EAM (force field) run on Pt5W in P4/mmm, at 8 GPa finished: volume = 15.0 Å³/atom
DFT-PBEsol run on Al2As2Ga3InSb4 in P1, +1% uniaxial strain along [010] finished: volume = 27.7 Å³/atom
DFT-r2SCAN run on Au7Cu2In2 in Immm, +1.5% biaxial strain in the (001) plane finished: volume = 18.1 Å³/atom
r2SCAN0 run on BN8ScY6 in P2/m finished: computed band gap = 2.28 eV
HISS run on AgAu in Pmma finished: computed band gap = 0.00 eV
DFT-r2SCAN run on Pd3V in P6_3/mmc, +1.5% biaxial strain in the (0001) plane (remark: doubtful) finished: volume = 14.7 Å³/atom; vs measured: unstrained Pd3V (I4/mmm): volume = 14.34 Å³/atom (diffraction)
DFT-r2SCAN run on Sc7Ge2Te2 in Imm2, -0.75% uniaxial strain along [001] finished: longest distance from Te to its first shell of neighbours = 3.044 Å, mean transverse strain = 0.218 %
r2SCAN+rVV10 run on NbS4Ta in P2/m (remark: doubtful: the result may have an error that comes from the set-up or the analysis) finished: reflectance at 589 nm = 31.49 %, refractive index at 589 nm = 1.574, extinction coefficient at 589 nm = 1.601
rVV10 run on Cd2Se3Sn2Te in Amm2 finished: density of states within about 0.2 eV of the Fermi level = 0.289 states/eV per atom
HSE06+D3 run on Br2O6Sb4Sr in I4/mmm, -0.75% biaxial strain in the (001) plane finished: computed smallest direct gap = 1.639 eV, energy relative to the unstrained cell = 1.332 meV/atom, mean in-plane stress, positive in tension = -1.529 GPa
PET-OMat-S (machine-learned potential) run on In2Ni5Sn in I4/mmm finished: volume = 14.3 Å³/atom
WC run on Co3Nb2Pt in R-3m (remark: doubtful: the average over energy may be far from the value at the Fermi level itself, and can even change the other way) finished: density of states within about 0.2 eV of the Fermi level = 1.527 states/eV per atom
DFT-HSE06 run on Cr2Pt2Ta3Ti in I4mm, on the lattice of Ta3TiMo2Pt2 finished: computed band gap = 0.00 eV
vdW-DF run on Pb3SiC6 in R3m (remark: doubtful: it includes the strain energy of another functional's geometry) finished: formation energy = 1.51 eV/atom
mBEEF run on BMg2Pd6 in Fm-3m finished: formation energy = -0.68 eV/atom
DFT-r2SCAN run on InS2Sc in R-3m finished: hole mass (harmonic mean over directions) = 0.292 m_e, shear modulus (Hill average) = 29.47 GPa, Young's modulus (Hill average) = 74.52 GPa, elastic constant C11 = 100.1 GPa, elastic constant C12 = 26.79 GPa
HSE06+D3(BJ) run on C4H5BrClN3 in P-1, at 1.5 GPa finished: volume = 10.9 Å³/atom; vs measured: C4H5BrClN3 (P-1) at ambient pressure: volume = 11.97 Å³/atom (158 K, diffraction)
DFT-r2SCAN run on Co3GeTe4 in I-42m finished: net magnetic moment = 0.88 μB/atom
DFT-r2SCAN run on Ag3BiO4 in P-43m finished: density of states within about 0.2 eV of the Fermi level = 0.444 states/eV per atom
DFT-r2SCAN run on AgAlSe4Si in I-4 finished: hole mass (harmonic mean over directions) = 0.922 m_e
DFT-r2SCAN run on Te5Tl2 in C2/m finished: volume = 36.3 Å³/atom
DFT (LDA) run on HfNb2Cu in P4/mmm finished: density of states within about 0.2 eV of the Fermi level = 0.889 states/eV per atom
DFT-HSE06 run on AuBr2ClK2Rb2 in P2/m, +1.2% biaxial strain in the (001) plane finished: longest distance from K to its first shell of neighbours = 3.466 Å, strain normal to the (001) plane = -1.237 %
OFR2 run on BaIrO6Pt in P312, +0.5% biaxial strain in the (0001) plane finished: net magnetic moment = 0.30 μB/atom
OFR2 run on FeNi2Au in R-3m finished: net magnetic moment = 1.06 μB/atom
DFT-r2SCAN run on CCsO5Pu in P6_3/mmc finished: formation energy = -2.50 eV/atom
DFT-r2SCAN run on Mg4O7Zn3 in R-3m, at 8 GPa finished: change in volume = -4.009 %
rMS-RPBEl run on Ge3Sc4Si5 in Cm finished: density of states within about 0.4 eV of the Fermi level = 0.388 states/eV per atom
DFT-HSE06 run on BaBi2O4 in Fd-3m, on the lattice of BaLu2O4 finished: computed band gap = 2.20 eV
DFT-r2SCAN run on K7Li5O16Sb4 in P2 finished: volume = 14.4 Å³/atom
HSE06+D3 run on C2H6Hg2O6S2 in C2/c, at 6 GPa finished: lattice constant a = 14.12 Å, lattice constant b = 7.838 Å, lattice constant c = 8.484 Å, density = 5.210 g/cm³, mean distance to the nearest neighbour = 1.379 Å
PBEsol+DMFT run on LiMnN in Pmn2_1, on the lattice of LiFeN finished: largest lasting moment of a d shell in the paramagnet = 1.172 μB, largest instantaneous moment of a d shell = 2.291 μB, mass enhancement of the quasiparticles = 2.968